Simulation summary

Task: estimate the r2SCAN+U+rVV10 result for AgMnSbO4F2 [P21/c].
Answer: volume 12.1 Å³ per atom

Q: What does r2SCAN give for BaBe5P4 [I-4m2]?
A: The energy of formation is -0.58 eV per atom.

Task: estimate the r2SCAN+U result for CuBe4O5 [Ama2].
Answer: energy of formation -2.57 eV per atom

Task: estimate the r2SCAN+U+rVV10 result for FeSn(SeO3)2 [P21] (remark: the magnetic order is undecided).
Answer: net moment 0.00 μB per atom

Q: What does r2SCAN give for a (221)-oriented surface of Ti3Sn [Pm-3n]?
A: The work function is 3.70 eV.

Task: estimate the r2SCAN+rVV10 result for GeTeSe4 [P1].
Answer: energy of formation -0.09 eV per atom

Q: What does r2SCAN give for MgCr6Sn [I4/mmm]?
A: The volume is 15.6 Å³ per atom.

Task: estimate the diffusion Monte Carlo on cohesion (with LDA's fixed nodes, against r2SCAN+rVV10) result for C5H4 [P1].
Answer: correction by diffusion Monte Carlo to the cohesive energy -0.03 eV per atom

When MnP (Pnma) is measured, the volume is 12.34 Å³/atom (diffraction).
Task: estimate the r2SCAN result for B31 manganese phosphide.
Answer: volume 12.3 Å³ per atom

Task: estimate the r2SCAN result for Tl6IrO12 [R-3] (remark: the magnetic order is undecided).
Answer: net moment 0.16 μB per atom

Task: estimate the r2SCAN result for Sr3ThFe4Sn12 [Pm-3n].
Answer: calculated band gap 0.00 eV

Task: estimate the PET-MAD, harmonic, on a structure that the potential relaxed and DFT didn't result for Ge2MoO7 [P21/c].
Answer: lowest optical phonon at Γ (negative if imaginary) by a learned potential 10 cm⁻¹, highest phonon at Γ without the LO shift by a learned potential 1002 cm⁻¹, lowest phonon among the waves that double the cell (negative if imaginary) by a learned potential 4 cm⁻¹, most imaginary phonon (negative, or 0 if there is none) by a learned potential 0 cm⁻¹, top of the phonon spectrum by a learned potential 1002 cm⁻¹ and mean phonon frequency by a learned potential 419 cm⁻¹

Task: estimate the r2SCAN+rVV10 result for AgGa4P3Se2 [C2].
Answer: volume 21.7 Å³ per atom

Q: What does r2SCAN give for Ta3V5Ru16ZnSi7 [I-4m2]?
A: The largest atomic moment is 1.38 μB, the magnetisation is 0.00 T, the size of the spin polarisation at Fermi level is 0.00 % and the lead of parallel spins over the best other order is -10 meV per magnetic atom.

Q: What does r2SCAN+U+rVV10 give for CuCoVO4 [Imma]?
A: The largest atomic moment is 2.61 μB, the magnetisation is 0.00 T and the lead of parallel spins over the best other order is -1 meV per magnetic atom.

As measured, GaSe (P-6m2) has a band gap of 2.0 eV (300 K).
Task: estimate the vdW-DF-cx result for GaSe [C2/c].
Answer: calculated band gap 1.02 eV

Q: What does r2SCAN+rVV10 give for CrMnAsF [P2/m]?
A: The volume is 14.6 Å³ per atom.

Q: What does r2SCAN+U give for Ni10Re2O17 [P-3]?
A: The net moment is 0.00 μB per atom.

Q: What does r2SCAN+rVV10 give for YPtTiTe5 [P-1] (remark: the magnetic order is undecided)?
A: The net moment is 0.04 μB per atom.

Task: estimate the r2SCAN result for YAg2O4 [C2/c].
Answer: largest atomic moment 0.38 μB, magnetisation 0.00 T and lead of parallel spins over the best other order -15 meV per magnetic atom

Task: estimate the r2SCAN result for Ta2MoN5 [Pnn2].
Answer: volume 12.6 Å³ per atom

Q: What does r2SCAN give for Ga7B3 [P-1]?
A: The volume is 16.5 Å³ per atom.

Task: estimate the r2SCAN result for Fe11CuAl22 [P4mm].
Answer: shear modulus 110 GPa and Young's modulus 255 GPa

Task: estimate the r2SCAN result for Li3BaHoO4 [Pnma].
Answer: density 5.91 g/cm³ and energy above competing phases 32 meV/atom